formula & symmetry & case & functional & average volume per atom [Å3/atom] & experiment \\
\hline
Ba2AgCu & No. 160 & ε_biax = -1% in the (11-20) plane & BEEF-vdW & 39.7 & - \\
YCo3B2 & No. 191 & at 10 GPa & HSEsol & 9.9 & YCo3B2 (P6/mmm) at ambient pressure: volume 11.01 Å³/atom (diffraction) \\